Formula, Symmetry, System, Method, Remark, Result, observed
LaBiScAlO6, P42/m, -, MACE-MPA-0 (machine-learned potential), -, ω_max(Γ) of the simulation cell 678.9 cm-1; E − E(I-4 ordering) 4.727 meV atom⁻¹, -
ilmenite-type MnSnO3, R-3, -1.5% biaxial strain in the (0001) plane, DFT-PBE, -, a 5.338 Å; length of lattice vector c 14.88 Å; ρ_calc 6.016 g/cc; average nearest-neighbor distance 2.072 Å; shortest Sn–neighbor distance in the first coordination shell 2.063 Å; maximum distance from Sn to its first-shell neighbors 2.150 Å, "unstrained MnSnO3 (R-3): a = 5.359, c = 14.505 Å (diffraction)"
trigonal Sn3S5Se, "P3m1, no. 156", "-2.25% (0001) biaxial strain, out-of-plane dimension fixed", DFT (LDA), -, direction-averaged hole mass m_h (harmonic mean) 0.525 m0; energy relative to the unstrained structure 12.70 meV atom⁻¹; mean in-plane stress σ_∥ (positive = tensile) -4.337 GPa, -
rhombohedral Li2TaNbO6, "R-3, no. 148", -, SevenNet-0 (machine-learned potential), -, VRH shear modulus G 81.18 GPa; polycrystalline Young's modulus (Hill) 200.5 GPa; second-order elastic constant C11 227.1 GPa; second-order elastic constant C12 47.60 GPa; second-order elastic constant C13 89.35 GPa; second-order elastic constant C33 234.9 GPa, -
CuPt-ordered Ga2SbAs, -, -, PW91, doubtful, "near-Fermi-level density of states (DOS, window half-width ≈ 0.2 eV) 0.024 states/eV per atom", -
monoclinic KLiH2O2, "C2, no. 5", -, PBEsol+D3(BJ), doubtful: it relaxed to a cell whose proportions differ from the given one's by over 8%, formation energy from the elements -1.42 eV atom⁻¹, -
trigonal In2GaAlN4, "P3m1, no. 156", "ordered, space group P3m1, 20% unlike pairs", DFT-PBEsol, -, atomic volume 13.2 Å^3/atom, -
hexagonal MoIr, "P-6m2, no. 187", -, DFT-PBE, -, atomic volume 15.0 Å^3/atom, MoIr (Pmma): volume 14.64 Å³/atom (diffraction)
ice VIII (H2O), -, (001) in-plane biaxial strain of -1%, PBE+D3(BJ), doubtful, shortest O–neighbor distance in the first coordination shell 0.991 Å; maximum distance from O to its first-shell neighbors 0.991 Å, -
monoclinic La8N4Te3Se3, "Pm, no. 6", -, DFT-PBEsol, -, atomic volume 26.0 Å^3/atom, -
4H-SiC, -, external pressure of 10 GPa, PET-MAD-S 1.6 (machine-learned potential), -, softest optical mode frequency at q = 0 (negative if unstable) 191.7 cm-1, -
monoclinic HfNbVSi6, "P2, no. 3", -, SevenNet-l3i5 (machine-learned potential), without LO-TO splitting, top zone-centre optical mode 409 cm-1, -